Computed values

- InScY$_2$N$_4$ (Pmmm): PET-MAD-S 1.6 (machine-learned potential) cell volume per atom 13.4 Å³ per atom
- wurtzite AlSb: GGA-PBE cell volume per atom 30.2 Å³ per atom [measured: AlSb (F-43m): volume 28.86 Å³/atom (diffraction)]